Comparing methods with experiment: volume

Cd3(CO3)(SeO3)(OH)2 (Pnma)
- calculated, DFT (r2SCAN): 11.91 Å³/atom
- calculated, r2SCAN+rVV10: 11.71 Å³/atom
- lab: 11.92 Å³/atom (diffraction)

CsOsC3O3Cl3 (P21/c)
- calculated, DFT (r2SCAN): 23.79 Å³/atom
- lab: 22.81 Å³/atom (diffraction)

ZrP (Fm-3m)
- calculated, DFT (r2SCAN): 18.52 Å³/atom
- calculated, r2SCAN+rVV10: 18.39 Å³/atom
- calculated, MS0: 18.49 Å³/atom
- calculated, optB88-vdW: 18.72 Å³/atom
- calculated, PET-MAD-S 1.6 (machine-learned potential): 18.59 Å³/atom
- calculated, DFT (PBE): 18.49 Å³/atom
- calculated, DFT (PBEsol): 17.92 Å³/atom
- calculated, DFT (LDA): 17.59 Å³/atom
- lab: 18.30 Å³/atom (diffraction)

elpasolite Rb2NaVF6
- calculated, r2SCAN+U: 15.06 Å³/atom
- lab: 15.18 Å³/atom (diffraction)